DFT results

Compound, Symmetry, Case, experiment, Method, Remark, Maximum zone-center phonon frequency (no LO-TO splitting) [1/cm]
cubic Co7In, #225, at the lattice parameters of Rh7In, -, GGA-PBEsol, without LO-TO splitting, 203
hexagonal close-packed titanium, -, under biaxial strain of -1.2% in the (10-10) plane, -, GGA-PBEsol, without LO-TO splitting, 210
In2Al2P3As, P3m1, -, -, GGA-PBEsol, without LO-TO splitting, 430
tetragonal Na2HgTe2, #139, -, -, LDA, without LO-TO splitting, 224
ScNbO4, I41/a, -, -, PET-OMAD-S (machine-learned potential), without LO-TO splitting, 766
NaO, P63/mmc, at 4.5 GPa, "NaO (P-62m) at ambient pressure: highest zone-centre phonon = 793 cm⁻¹ (powder, Raman spectroscopy)", AM05, without LO-TO splitting, 813
rhombohedral In7P2As3Sb2, #160, -0.75% uniaxial strain parallel to [1-100], -, GGA-PBEsol, without LO-TO splitting, 304
monoclinic K2Li2PtO4, #12, -, -, r²SCAN+D3(BJ)-ATM, without LO-TO splitting, 721
cubic Ta3As, #223, at the lattice parameters of V3As, -, HSE, without LO-TO splitting, 362
Mg2NiN2, C2/m, -, -, r²SCAN, without LO-TO splitting, 735
Heusler Co2MnGa, #225, -, "Co2MnGa (Fm-3m): highest zone-centre phonon = 260 cm⁻¹ (film, room-temperature infrared reflectance and transmittance)", HSE, doubtful; without LO-TO splitting, 253
monoclinic KAgCdS2, #13, -, -, SevenNet-l3i5 (machine-learned potential), without LO-TO splitting, 322
hexagonal Mg2LaCuP3, #194, -, -, r²SCAN, without LO-TO splitting, 380
monoclinic Zr4Fe2Pt2Bi3Sb, #5, -, -, PET-OMat-S (machine-learned potential), without LO-TO splitting, 233
triclinic AsPO2F6, #2, -, -, SevenNet-l3i5+D3(BJ) (machine-learned potential), without LO-TO splitting, 1127
Zr2As, I4/mmm, +1% uniaxial strain along [001], -, GGA-PBEsol, without LO-TO splitting, 280
monoclinic Sr2AgAuO4, #12, -, -, CAM-B3LYP, without LO-TO splitting, 611
orthorhombic ZrAg5, #65, at the lattice parameters of ZrPd5, -, EAM (force field), without LO-TO splitting, 238
tetragonal W2IrCo, #123, -, -, GGA-PBEsol, without LO-TO splitting, 260
monoclinic CdZn2SeTe2, #3, -1.2% uniaxial strain parallel to [010], -, r²SCAN, without LO-TO splitting, 197
tetragonal Cu2Ag2Zn, #139, at the lattice parameters of Pd2Ag2Zn, -, GGA-PBEsol, without LO-TO splitting, 181
MgWS4, P2/c, -1.5% biaxial strain in the (100) plane, -, r²SCAN, without LO-TO splitting, 460
Nb5Cr, Cmmm, -, -, PET-OMat-S (machine-learned potential), without LO-TO splitting, 242
monoclinic Cd3ZnO4, #6, -, -, PET-OMAD-S (machine-learned potential), without LO-TO splitting, 495
cubic MnNi2Ga, #225, -, -, r²SCAN, without LO-TO splitting, 264
tetragonal ZrAgSn, #107, -, -, MACE-MPA-0 (machine-learned potential), without LO-TO splitting, 152
tetragonal BeScAlSe4, #82, -, -, BEEF-vdW, without LO-TO splitting, 443
HfTi2InC, P4/mmm, -, -, optB88-vdW, without LO-TO splitting, 601
cubic Na3TeF, #221, "-2.4% (001) biaxial strain, out-of-plane dimension fixed", -, MACE-MPA-0 (machine-learned potential), without LO-TO splitting, 260
rhombohedral Pb3MgGeTe5, #160, -, -, PET-OMat-S (machine-learned potential), without LO-TO splitting, 209
tetragonal LaAuSi, #119, -, -, MACE-MPA-0 (machine-learned potential), without LO-TO splitting, 350
orthorhombic Mg2Rh3In, #65, "-2.25% [100] uniaxial strain, lateral dimensions fixed", -, GGA-PBEsol, without LO-TO splitting, 329